Calculated properties

Ba2YInSe5 (space group Cmc21, No. 36) was studied in DFT-HSE06, where its computed bandgap energy equals 2.04 eV. Measurements on it find a band gap of 2.31 eV (powder, diffuse reflectance).